We ran rev-vdW-DF2 on ReMoO6 (P4/mmm) (-1% uniaxial strain along [100]) and found that its density of states within about 0.2 eV of the Fermi level is 0.155 states/eV per atom.
We ran bond-order (force field) on Cd2SeTe (P-4m2) and found that its elastic Debye temperature is 190.8 K.
When HfNbN2 (P-6m2) is calculated with GGA-PBE, the bulk modulus is 271 GPa.
When V4GaS8 (F-43m) (+2.4% [001] uniaxial strain) is calculated with GGA-PBE, the largest spin moment on one atom is 1.211 μB, the energy relative to the unstrained cell is 2.971 meV/atom and the uniaxial stress, positive in tension is 2.278 GPa. Experimentally, unstrained V4GaS8 (rhombohedral lacunar spinel, R3m) has an ordered moment of 0.22 μB (for V, 1.5 K, powder neutron diffraction).
When NaNbS2 (P63/mmc) (+3% biaxial strain in the (11-20) plane, other dimensions held) is calculated with CHGNet 0.3.0 (machine-learned potential), the energy relative to the unstrained cell is 9.479 meV/atom and the mean in-plane stress, positive in tension is 2.768 GPa.
We ran GGA-PBE on HfTaC2 (R-3m) (+2.4% uniaxial strain along [1-100], other dimensions held) (remark: doubtful) and found that its energy relative to the unstrained cell is 11.06 meV/atom.
We ran HSE06@PBE on SnSiC2 (R3m) and found that its calculated band gap is 1.73 eV.
When NaLiSb2F12 (R-3m) ((10-10) in-plane biaxial strain of -0.8%) is calculated with RPBE, the volume is 18.6 Å³ per atom.
When Zr2CN (Fd-3m) is calculated with WC (remark: doubtful: it includes the strain energy of another functional's geometry), the energy relative to the R-3m order is 0.061 meV/atom.
When diamond cubic Si (Fd-3m) is calculated with SCAN, the shear modulus (Hill average) is 69.12 GPa, the Young's modulus (Hill average) is 167.6 GPa, the elastic constant C11 is 167.2 GPa, the elastic constant C12 is 62.14 GPa and the elastic constant C44 is 83.06 GPa. Measurements on Si (Fd-3m) find a shear modulus of 68.1 GPa (Voigt average of single-crystal constants), a Young's modulus of 179 GPa (diamond cubic, 298 K), a C11 of 166 GPa (diamond, ultrasonic wave propagation), a C12 of 65 GPa (298 K) and a C44 of 79 GPa (A4 (diamond), single crystal).
When Sr2OF2 (Cmmm) is calculated with GGA-PBE (remark: doubtful: it includes the strain energy of another functional's geometry), the energy of formation is -3.16 eV per atom.
We ran GGA-PBE on ZrTiSi2 (Pmn21) and found that its volume is 16.4 Å³ per atom.
We ran DFT-LDA on a sheet of Al2TeSe (remark: doubtful) and found that its ionization potential is 5.34 eV.
We ran GGA-PBEsol on ScInN2 (R-3m) and found that its lowest optical phonon at the zone centre (negative if imaginary) is 133.2 cm⁻¹, its mean electronic relative permittivity is 9.109, its long-wavelength refractive index (mean over directions) is 3.018 and its birefringence (extraordinary less ordinary index) is -0.080.
When SrHfO3 (Cmcm) is calculated with WC, the calculated smallest direct gap is 3.998 eV. As measured, SrHfO3 (Pnma) has a band gap of 6.1 eV (film, spectroscopic ellipsometry).
We ran GGA-PBE on matlockite-type SrFBr (P4/nmm) (-3% [110] uniaxial strain) and found that its calculated band gap is 5.00 eV.